DFT results

B2 CuZr, +3% biaxial strain in the (111) plane by DFT-PBEsol => cell volume per atom 17.3 A^3/atom
ordered GaAs0.25P0.75 (P-43m), -1.2% uniaxial strain along [110] by DFT-PBE => cell volume per atom 21.4 A^3/atom
hafnium tetrachloride (P2/c), -1% uniaxial strain along [001] by PBE+D3(BJ) => cell volume per atom 27.1 A^3/atom; vs experiment: unstrained HfCl4 (P2/c): volume 27.35 Å³/atom (diffraction)
CdZnSi2O6 (R3), +2% uniaxial strain along [1-100] by DFT-PBEsol => cell volume per atom 9.9 A^3/atom